Simulation summary

| compound | symmetry | system | functional | result | experimental value |
|---|---|---|---|---|---|
| Tl2Te3 | Cc | - | DFT-r2SCAN | volume 37 Å3/atom | volume = 32.91 Å³/atom (diffraction) |
| KSnCl3 | No. 62 | - | G₀W₀@r2SCAN, before the exciton | calculated G0W0 band gap without excitonic effects 3.30 eV | - |
| NaBiHf2O6 | No. 26 | - | DFT-r2SCAN | formation energy -2.9 eV per atom | - |
| MgO2H2(O2) | No. 14 | spin-restricted | DFT-r2SCAN | D_calc 2.74 g/cm3; cohesive energy E_c 3.59 eV per atom | - |